SevenNet-0 (machine-learned potential) run on SrAl₂O₄ (strontium aluminum oxide) [Ama2, No. 40] finished: formation enthalpy = -3.09 eV atom⁻¹ [measured: SrAl2O4 (P21): formation enthalpy -2325 kJ/mol, or -3.442 eV/atom (298 K, Barin's thermochemical tables)]
TPSS run on GaAl₄As₂Bi₃ [I4̄m2, No. 119] finished: formation enthalpy = -0.02 eV atom⁻¹
PET-OMat-S (machine-learned potential) run on ordered Mg₀.₆Zn₀.₂Cd₀.₂ [Imm2, No. 44] finished: formation enthalpy = -0.04 eV atom⁻¹
DFT (PBEsol) run on Sc₃VO₆ (scandium vanadium oxide) [R3, No. 146] finished: formation enthalpy = -3.24 eV atom⁻¹
HSE06 hybrid DFT run on Ca₃Ag₂Cu intermetallic [Cmmm, No. 65] finished: formation enthalpy = -0.18 eV atom⁻¹
r2SCAN+D3(BJ) run on CaO₃ (calcium oxide) [Aea2, No. 41] (remark: doubtful: it includes the strain energy of another functional's geometry) finished: formation enthalpy = -1.58 eV atom⁻¹
DFT-LDA run on InGe2SbSe5 [P3m1] (remark: doubtful: it includes the strain energy of another functional's geometry) finished: formation enthalpy = -0.26 eV atom⁻¹
DFT-LDA run on Cd₄S₂SeTe [Amm2, No. 38] finished: formation enthalpy = -0.54 eV atom⁻¹
DFT (PBEsol) run on Sr₆Te₂S₃Se [C2, No. 5] finished: formation enthalpy = -1.99 eV atom⁻¹
r2SCAN+D3(BJ)-ATM run on spinel CuGa2O4 [Fd-3m] (remark: doubtful: the cell's symmetry or starting geometry may have kept it from a lower structure) finished: formation enthalpy = -1.64 eV atom⁻¹ [measured: formation enthalpy -1228 kJ/mol (298 K)]
MACE-MPA-0 (machine-learned potential) run on Zn3CdHg2Se4Te2 [Cm] finished: formation enthalpy = -0.45 eV atom⁻¹
r2SCAN meta-GGA run on HfSiC2 [P63mc] finished: formation enthalpy = -0.21 eV atom⁻¹
optB88-vdW run on NbSi₄GeC₄ [Cm, No. 8] (remark: doubtful: it includes the strain energy of another functional's geometry) finished: formation enthalpy = 0.12 eV atom⁻¹
r2SCAN+D3(BJ)-ATM run on MgBeZn₂Se₄ (magnesium beryllium zinc selenide) [P3m1, No. 156] finished: formation enthalpy = -0.96 eV atom⁻¹
HSE06 hybrid DFT run on Ni9GaGe2 [P-3m1] (remark: doubtful) finished: formation enthalpy = -0.32 eV atom⁻¹
rMS-RPBEl run on BaIrNiCu intermetallic [R3m, No. 160] finished: formation enthalpy = -0.03 eV atom⁻¹
MS-PBEl run on V3Te [Pm-3n] finished: formation enthalpy = -0.23 eV atom⁻¹
r2SCAN+SOC run on ReB2-type RuB2 [P63/mmc] finished: formation enthalpy = -0.29 eV atom⁻¹
MACE-MPA-0 (machine-learned potential) run on NbCuZn [Cmcm] finished: formation enthalpy = 0.03 eV atom⁻¹
HSE06 hybrid DFT run on Ag₂CuIn intermetallic [P4/mmm, No. 123] finished: formation enthalpy = -0.03 eV atom⁻¹
r2SCAN meta-GGA run on Ag₂CuCoBa₄N₂ [I4/mmm, No. 139] finished: formation enthalpy = -0.32 eV atom⁻¹
PET-OMat-S+D3(BJ) (machine-learned potential) run on BaSr2Mg6N6 [P-31m] finished: formation enthalpy = -0.82 eV atom⁻¹
PBEsol+D3(BJ) run on SrCaZnBi2 [Cmc21] (remark: doubtful: it includes the strain energy of another functional's geometry) finished: formation enthalpy = -0.71 eV atom⁻¹
SevenNet-0 (machine-learned potential) run on Nb₂Pt intermetallic [I4/mcm, No. 140] finished: formation enthalpy = -0.39 eV atom⁻¹
MS2 run on CaMgAl intermetallic [Imma, No. 74] finished: formation enthalpy = -0.19 eV atom⁻¹
MACE-MPA-0 (machine-learned potential) run on BaMgAu₂ intermetallic [R3̄m, No. 166] finished: formation enthalpy = -0.66 eV atom⁻¹
HSE06 hybrid DFT run on ordered Hf₀.₇₅Zr₀.₂₅C [Pmmm, No. 47] (remark: doubtful: it includes the strain energy of another functional's geometry) finished: formation enthalpy = -1.08 eV atom⁻¹
r2SCAN+D4 run on AlIn₂As₂Sb [Imm2, No. 44] (remark: doubtful: it includes the strain energy of another functional's geometry) finished: formation enthalpy = -0.34 eV atom⁻¹
HSE06 hybrid DFT run on MoVIr₂ intermetallic [P4/mmm, No. 123] (remark: doubtful: it includes the strain energy of another functional's geometry) finished: formation enthalpy = -0.46 eV atom⁻¹
DFT (PBEsol) run on CuBiZrS₄ (copper bismuth zirconium sulfide) [Imma, No. 74] finished: formation enthalpy = -0.87 eV atom⁻¹
DFT-LDA run on ZrNbRuN₃ (zirconium niobium ruthenium nitride) [P6₃22, No. 182] finished: formation enthalpy = -1.00 eV atom⁻¹
DFT (PBEsol) run on ordered AlSb₀.₂As₀.₈ [Immm, No. 71] finished: formation enthalpy = -0.17 eV atom⁻¹